First-principles data

At the r2SCAN+SOC level, tetragonal Ca2 O4 V1 (I4/mmm, #139) shows a net spin moment of 0.14 μ_B/atom. According to GGA-PBEsol, tetragonal Li1 Na1 Ni1 O2 Rb1 (I-4m2, #119) (using the KNaLiNiO2 cell parameters) has a net spin moment of 0.17 μ_B/atom. According to r²SCAN, tetragonal Cr1 Ga3 Mn2 (P4/mmm, #123) (remark: not the ground state) has a net spin moment of 0.56 μ_B/atom. At the GGA-PBEsol level, orthorhombic Ge1 La1 Mn1 (Pmmn, #59) (udud magnetic order) shows a net spin moment of 0.00 μ_B/atom. According to LAK, Ca2FeIr4Ge3 (P-4m2) has a net spin moment of 0.39 μ_B/atom. According to r²SCAN, Ni2In-type MnFeGe (P63/mmc) has a net spin moment of 1.96 μ_B/atom. According to WC, orthorhombic O2 V1 (Pnma, #62) has a net spin moment of 0.33 μ_B/atom. According to HSE, trigonal O8 U3 (P-31m, #162) (strained +1.8% in shear between [1-100] and [11-20]) has a net spin moment of 0.18 μ_B/atom. According to r²SCAN, hexagonal Ba1 C1 F2 Mn1 O3 (P63/m, #176) (AFM stacking of FM (0001) layers) has a net spin moment of 0.00 μ_B/atom. In the lab, Co2 Fe1 Sn1 (Fm-3m) shows a saturation moment per atom of 1.295 μB (film, 5 K, magnetometry). At the r²SCAN level, tetragonal Co2 Fe1 Sn1 (P4/mmm, #123) (biaxially strained by -0.8% in the (001) plane) shows a net spin moment of 1.47 μ_B/atom. At the rVV10 level, Mn5In2Al (I4/mmm) shows a net spin moment of 1.27 μ_B/atom. At the LDA (VWN) level, Cr5Fe3 (Cmmm) shows a net spin moment of 0.62 μ_B/atom. At the HSE level, Cr2TiNbN4 (P2/m) (spins up-up-down) shows a net spin moment of 0.19 μ_B/atom. According to r²SCAN, orthorhombic Co2 Cr1 (Pnma, #62) (using the CrRh2 cell parameters) has a net spin moment of 2.25 μ_B/atom. At the GGA-PBEsol level, SrMoF6 (R-3m) shows a net spin moment of 0.25 μ_B/atom. According to GGA-PBEsol, monoclinic Ag1 O8 P2 Rh1 (C2/m, #12) (biaxially strained by +3% in the (001) plane) has a net spin moment of 0.00 μ_B/atom. According to GGA-PBEsol, CoFe2Zn (P4mm) has a net spin moment of 1.49 μ_B/atom. According to r²SCAN, tetragonal Ce1 Co2 Ga2 (I4/mmm, #139) has a net spin moment of 0.14 μ_B/atom. According to HSE, monoclinic Hf1 Mo1 O6 Zr1 (Cm, #8) has a net spin moment of 0.22 μ_B/atom. At the GGA-PBEsol level, Nb6Co7 mu phase (uniaxial strain ε = +1% along [0001]) (remark: doubtful) shows a net spin moment of 0.03 μ_B/atom. At the r²SCAN level, tetragonal C1 Co1 Sc1 (P42/mmc, #131) (AFM stacking of FM (100) layers) (remark: doubtful) shows a net spin moment of 0.00 μ_B/atom. At the HSE level, monoclinic Ag6 Co3 Cu6 Ru1 (Pm, #6) (uniaxial strain ε = -0.5% along [100]) shows a net spin moment of 0.50 μ_B/atom. At the PBEsol+SOC level, trigonal Cs2 F6 Rh1 (P-3m1, #164) shows a net spin moment of 0.09 μ_B/atom. In experiments on As1 Pu1 (Fm-3m), the saturation moment per atom is 0.175 μB (NaCl type, extrapolated to 0 K). According to r²SCAN, cubic As1 Pu1 (Fm-3m, #225) has a net spin moment of 2.50 μ_B/atom. Experiment gives VPt3 (I4/mmm) a saturation moment per atom of 0.025 μB (4.2 K, high-field magnetization to 150 kOe). At the DFT-LDA level, D022 VPt3 (I4/mmm) shows a net spin moment of 0.08 μ_B/atom. According to r²SCAN, orthorhombic Cu4 Gd1 Sc1 (Pmna, #53) has a net spin moment of 1.25 μ_B/atom. At the rev-vdW-DF2 level, trigonal I6 Nb1 V1 (P-31m, #162) (uniaxial strain ε = +1.5% along [11-20]) shows a net spin moment of 0.28 μ_B/atom. According to GGA-PBEsol, Fe7Ni (I4/mmm) has a net spin moment of 2.17 μ_B/atom. According to revTPSS, cubic Co1 Cu1 Ni1 Ti1 (F-43m, #216) (using the TiCoCuAl cell parameters) has a net spin moment of 0.24 μ_B/atom. According to PBEsol+U, tetragonal Gd1 Sn3 (P4/mmm, #123) has a net spin moment of 0.00 μ_B/atom. According to BEEF-vdW, rhombohedral Co1 O3 Sn1 (R-3, #148) has a net spin moment of 0.60 μ_B/atom. According to GGA-PBEsol, Fe2GaC (P-6m2) has a net spin moment of 0.00 μ_B/atom.